Calculated properties

WSSe (Pnnm); r2SCAN+D3(BJ); cell volume per atom 19.3 Å^3/atom
Mo₃W₄Nb₂ (P3̄m1); PBEsol; cell volume per atom 15.9 Å^3/atom
Al₆Cu₂RuCo₃ (I4mm); PET-OMat-S (machine-learned potential); cell volume per atom 12.5 Å^3/atom
MoWS₂Se₂ (C2/m); HSE06+D3; cell volume per atom 19.3 Å^3/atom
TaRb₂SBr₅ (I4mm); r²SCAN; cell volume per atom 32.7 Å^3/atom
ordered SnAs₀.₈P₀.₂ (I4/mmm); PET-MAD-S 1.6 (machine-learned potential); cell volume per atom 23.4 Å^3/atom
Ti4FeNi (P4/mmm); PET-OMat-S (machine-learned potential); cell volume per atom 14.4 Å^3/atom
Zn₂Hf₃ (P4/mmm); r²SCAN; cell volume per atom 18.6 Å^3/atom
Ir₂V₃Nb₂Zr (C2); PET-MAD-S 1.6 (machine-learned potential); cell volume per atom 15.8 Å^3/atom
Li2SnI4 (C2/m); PBEsol; cell volume per atom 32.8 Å^3/atom
AlIr₄ (I4/m); r²SCAN; cell volume per atom 14.1 Å^3/atom
In₄SbTe₃ (I4/mmm); r²SCAN; cell volume per atom 29.6 Å^3/atom
In₂Ag₂Au₃ (C2/m); PBEsol; cell volume per atom 18.7 Å^3/atom
Al₅Cu₂Ag₂Ni (Cm); PET-OMat-S (machine-learned potential); cell volume per atom 15.2 Å^3/atom
Al₃GaPSb₃ (R3m); r2SCAN+rVV10; cell volume per atom 26.9 Å^3/atom
TiCu2 (Cmcm); r2SCAN+D3(BJ)-ATM; cell volume per atom 12.9 Å^3/atom
Fe₄Mn₃ (I4/mmm); MEAM (force field); cell volume per atom 12.0 Å^3/atom
RbBe4As3 (C2/m); PET-MAD-S 1.6 (machine-learned potential); cell volume per atom 17.9 Å^3/atom
GaAl₃Ba₂O₈ (P3); SevenNet-0+D3(BJ) (machine-learned potential); cell volume per atom 15.4 Å^3/atom
Al₃PtCo₂ (P2/m); HSE06; cell volume per atom 12.3 Å^3/atom
AgLiBi₂Ba₂S₂Se₄ (Amm2); PET-OMAD-S+D3(BJ) (machine-learned potential); cell volume per atom 24.4 Å^3/atom
ordered Hf₀.₂₅Zr₀.₇₅O₂ (Pm); r²SCAN; cell volume per atom 10.0 Å^3/atom
A15 AuTa₃ (Pm3̄n); SG4; cell volume per atom 17.4 Å^3/atom [lab value: volume 17.78 Å³/atom (diffraction)]
Cu₈AuNi₂ (C2/m); r²SCAN; cell volume per atom 11.8 Å^3/atom
Ir₃Mo₂Si₄ (Imm2); PBEsol; cell volume per atom 16.0 Å^3/atom
BaAuSn (Cmcm); PET-MAD-S 1.6 (machine-learned potential); cell volume per atom 31.7 Å^3/atom
Ti₂PbSnO₆ (I4mm); PBEsol+U (remark: doubtful: it relaxed to a cell whose proportions differ from the given one's by over 8%); cell volume per atom 12.8 Å^3/atom
BaTeS (P2₁/m); r2SCAN+D3(BJ); cell volume per atom 33.2 Å^3/atom
Au₃Zr₂Mg (P4/mmm); r²SCAN; cell volume per atom 18.9 Å^3/atom
ordered ReS₀.₅Te₁.₅ (P1̄); r2SCAN+D3(BJ)-ATM; cell volume per atom 24.1 Å^3/atom
Bi₃SbS₂Se₂Te₂ (Pm); rev-vdW-DF2; cell volume per atom 30.0 Å^3/atom
L10 PtNi; PBEsol; cell volume per atom 12.8 Å^3/atom